Simulation summary

Task: estimate the SevenNet-l3i5 (machine-learned potential) result for LuO3Y (P3m1) (same cell size and shape as LaYO3) (remark: without LO-TO splitting).
Answer: highest optical phonon frequency at Γ 476 cm^-1

Q: What does DFT-PBE give for wurtzite HgTe (same cell size and shape as CdTe) (remark: doubtful)?
A: The polycrystalline shear modulus in the Voigt-Reuss-Hill approximation is 9.82 GPa, the aggregate Young's modulus Y (VRH) is 27.43 GPa, the stiffness matrix element C33 is 70.59 GPa, the stiffness matrix element C44 is 7.99 GPa, the shear sound speed (polycrystalline) is 1.146 km/s and the Debye temperature derived from elastic moduli is 116.5 K.
In the lab, unstrained HgTe (F-43m) shows a shear modulus of 14.7 GPa and a Young's modulus of 39.4 GPa (290 K, Hill average from single-crystal stiffnesses). In the lab, unstrained HgTe (zinc blende, F-43m) shows a Debye temperature of 142 K (from elastic constants).